| Compound | Space group | System | Theory | Remark | Bulk modulus [GPa] | experiment |
|---|---|---|---|---|---|---|
| cinnabar (HgS) | P3221 | - | rev-vdW-DF2 | - | 23 | bulk modulus 19.4 GPa (powder, high-pressure X-ray diffraction to 20 GPa) |
| rhombohedral BaNbSb2 | R-3m | - | PET-OMAD-S (machine-learned potential) | - | 59 | - |
| trigonal RhSeBr | P3m1 | - | DFT (LDA) | - | 39 | - |
| tetragonal La2SnN2Se2 | I4/mmm | - | PET-OMat-S+D3(BJ) (machine-learned potential) | - | 94 | - |
| rhombohedral InScO3 | R3m | - | DFT-PBEsol | - | 165 | - |
| rhombohedral Pt3CuAl3 | R3m | - | SevenNet-0 (machine-learned potential) | - | 175 | - |
| trigonal ScAl6GaAs8 | P3m1 | - | DFT-r2SCAN | doubtful: the cell is unstable against strain in DFT | 73 | - |
| cubic TiFeCo4 | F-43m | - | MACE-MPA-0 (machine-learned potential) | - | 209 | - |
| Cu2CoAl3 | P4/mmm | - | PET-OMat-S (machine-learned potential) | - | 133 | - |
| Sc3PtNi2 | P4/mmm | - | MACE-MPA-0 (machine-learned potential) | - | 115 | - |
| orthorhombic NiCu2 | Cmcm | - | DFT-r2SCAN | - | 184 | - |
| Co5CuIn6 | Cmmm | - | SevenNet-0 (machine-learned potential) | - | 123 | - |
| cubic AlYCu2 | Fm-3m | - | DFT-PBEsol | - | 103 | - |
| CoNi5Si3 | I-4m2 | - | DFT-PBEsol | - | 191 | - |
| hexagonal BaAu2 | P6/mmm | - | PET-OMAD-S (machine-learned potential) | - | 50 | - |
| monoclinic V2TaC2 | C2/c | in the Zr2TaC2 lattice | PET-OMat-S (machine-learned potential) | - | 30 | - |
| orthorhombic Ru3Ga2B2 | Cmmm | in the Ru3Al2B2 lattice | DFT-r2SCAN | - | 266 | - |
| NiCu6 | R-3 | - | GFN1-xTB (tight binding) | - | 75 | - |
| trigonal Fe5Pb | P-3m1 | - | PET-OMat-S (machine-learned potential) | - | 109 | - |
| Ba3ScRu2O9 | P-3m1 | - | MACE-MPA-0 (machine-learned potential) | - | 147 | - |
| tetragonal TiMoN2 | P4/mmm | - | MACE-MPA-0 (machine-learned potential) | - | 280 | - |
| tetragonal Ti2Mo2Ru | I4/mmm | - | MACE-MPA-0 (machine-learned potential) | - | 225 | - |
| Hf4Pt4TlInSb2 | I-4 | - | PET-OMat-S (machine-learned potential) | - | 130 | - |
| tetragonal Ni3In | I4/mmm | - | DFT-PBEsol | - | 178 | - |
| tetragonal ordered LiMg0.5Cd0.5Bi | P-4m2 | - | MACE-MPA-0+D3(BJ) (machine-learned potential) | - | 34 | - |
| La2Lu2Ge2O | I4/mmm | - | DFT-PBEsol | - | 83 | - |
| TiTa2WS8 | P2/m | - | rVV10 | - | 48 | - |
| MgZrPd2 | P4/mmm | - | DFT-HSE06 | doubtful | 94 | - |
| TaW2SiMo2 | I4/mmm | - | PET-OMat-S (machine-learned potential) | - | 236 | - |
| monoclinic CaMg2S3 | C2/m | - | PET-OMat-S (machine-learned potential) | - | 66 | - |
| monoclinic HgTeSe2 | C2/m | - | optB88-vdW | - | 35 | - |
| double perovskite Ba2MnWO6 | Fm-3m | - | DFT-r2SCAN | not the ground state | 137 | - |